Computed values

Zr2P (P-62m) was studied in PBEsol, where its mean density of states in a window of roughly ±0.2 eV centred on EF equals 0.679 states/eV per atom.
Within MACE-MPA-0 (machine-learned potential), GaHF (F-43m) (pressurized to 12 GPa) (remark: without LO-TO splitting) is found to have a maximum zone-center phonon frequency (no LO-TO splitting) of 543 1/cm.
Within PBE, AuAgZn2 (Fm-3m) (+0.8% biaxial strain parallel to (001)) (remark: doubtful) is found to have an E(ε) − E(0) of -0.422 meV per atom.
SnTaSeTe3 (P3m1) was studied in rev-vdW-DF2, where its cell volume per atom equals 28.1 Å3/atom.
Ir4Cd (R-3m) (+0.75% biaxial strain in the (0001) plane) was studied in LAK, where its mean density of states in a window of roughly ±0.2 eV centred on EF equals 0.867 states/eV per atom.
zinc-blende SiGe (F-43m) (-1.6% biaxial strain parallel to (001)) was studied in GFN1-xTB (tight binding), where its E(ε) − E(0) equals 4.422 meV per atom and its mean in-plane stress σ∥ (positive = tensile) equals -1.942 GPa.
InAlNSb (P3m1) (+2% strain along [0001], no Poisson relaxation) was studied in PBE, where its lowest optical-branch frequency at the BZ center (negative for an imaginary mode) equals 63.67 1/cm.
Within PBEsol, MnP-type PdGe (+1% biaxial strain parallel to (010)) is found to have a mean density of states in a window of roughly ±0.2 eV centred on EF of 0.299 states/eV per atom, an E(ε) − E(0) of 0.920 meV per atom and a mean in-plane stress σ∥ (positive = tensile) of 0.761 GPa.
Within PBE0@PBE, a two-dimensional crystal of WMoSe4 is found to have an E_vac − E_VBM of 5.76 eV.
Within PBEsol, InGaN2 (I-42d) (remark: doubtful: it includes the strain energy of another functional's geometry) is found to have a ΔEf of -0.44 eV/atom.
LaSi2TaO8 (I-4m2) was studied in revPBE, where its cell volume per atom equals 12.2 Å3/atom.
Al4Se3S (P3m1) (same cell size and shape as Ga4Se3S) was studied in LDA, where its reciprocal of the direction-averaged inverse hole effective mass equals 0.418 mₑ.
SnSi2O6 (C222) was studied in SevenNet-0 (machine-learned potential), where its ΔEf equals -2.32 eV/atom.
Within PBEsol, BaSrZr2O6 (Amm2) (+3.38% shear strain between [100] and [010]) is found to have a calculated band gap of 3.09 eV.
Within LDA, Ni3AgCu2Bi2 (Pmm2) (-0.8% axial strain in the [010] direction) is found to have a mean density of states in a window of roughly ±0.2 eV centred on EF of 0.649 states/eV per atom.
Within r²SCAN, PbSi9 (I-4) is found to have a unit-cell edge length a of 8.798 Å, a c-axis length of 5.577 Å, a mass density of 3.539 g/cm^3, a mean NN distance of 2.383 Å, a distance from lead to the closest atom in its first coordination shell of 2.629 Å and a longest Pb bond length in the first coordination shell of 2.629 Å.
A sheet of Re2SSe3 (on the lattice of W2SSe3) was studied in PBE, where its mean NN distance equals 2.464 Å, its separation of the outermost nuclei along the surface normal equals 3.545 Å and its average distance from the Re site to its 6 nearest neighbors equals 2.527 Å.
Within PBEsol, Li3Ti2Ir3B (R3m) (same cell size and shape as Li3Zr2Ir3B) is found to have a mean density of states in a window of roughly ±0.2 eV centred on EF of 0.701 states/eV per atom, a spin polarization near the Fermi level of 12.19 % and a largest atomic spin magnetic moment of 0.134 μ_B.
Within HSE06@PBE, Cd4CCl4 (I4/mmm) is found to have a calculated minimum direct band gap of 1.819 eV.
Within SevenNet-0+D3(BJ) (machine-learned potential), InGa3Te2Se2 (P3m1) (-0.8% biaxial strain parallel to (0001)) is found to have a cell volume per atom of 28.0 Å3/atom.
Within revTPSS, CaSnZnO3 (P4mm) (pressurized to 2 GPa) is found to have a calculated minimum direct band gap of 0.658 eV.
Ga8Se7S (P3m1) (+0.5% biaxial strain in the (0001) plane) was studied in PBE+D3(BJ), where its E(ε) − E(0) equals 0.321 meV per atom and its mean in-plane stress σ∥ (positive = tensile) equals 0.546 GPa.
Within PBEsol, SiSn (Cm) is found to have a unit-cell edge length a of 14.11 Å, a unit cell dimension b of 4.209 Å, a c-axis length of 7.319 Å, a mass density of 4.553 g/cm^3, a mean NN distance of 2.512 Å and a β (conventional cell) of 99.84 °.
Within PBE, VNiF (R3m) (-0.75% biaxial strain in the (0001) plane) is found to have a calculated band gap of 0.00 eV.
Cd4Zn2S3Se3 (P3m1) (+1.5% shear strain between [11-20] and [0001]) was studied in PBEsol, where its CBM effective mass equals 0.09 mₑ.
Within HSE06@PBE, Ga3AlN4 (Cm) (-3% uniaxial strain along [001]) is found to have a calculated minimum direct band gap of 3.693 eV. As measured, Ga3AlN4 (alloy, P63mc) has a band gap of 3.95 eV (film, 106 nm, 300 K, spectroscopic ellipsometry).
CoNiSi2 (P21) was studied in MACE-MPA-0 (machine-learned potential), where its cell volume per atom equals 10.9 Å3/atom.
Within PBE, TiTa (P-3m1) is found to have a cell volume per atom of 18.1 Å3/atom.
Mg5ZnO6 (P2/m) (-3.6% strain along [001], no Poisson relaxation) was studied in PBE, where its mean NN distance equals 2.096 Å, its distance from magnesium to the closest atom in its first coordination shell equals 2.086 Å and its longest Mg bond length in the first coordination shell equals 2.113 Å.
Pt2Pd2GeSi3 (Pm) (-4.5% biaxial strain in the (001) plane) was studied in SCAN, where its calculated band gap equals 0.00 eV.
BiGaS3 (R3c) was studied in r²SCAN, where its reciprocal of the direction-averaged inverse hole effective mass equals 0.543 mₑ.
TiSiC2 (P63mc) was studied in r²SCAN (remark: doubtful: it includes the strain energy of another functional's geometry), where its ΔEf equals -0.23 eV/atom.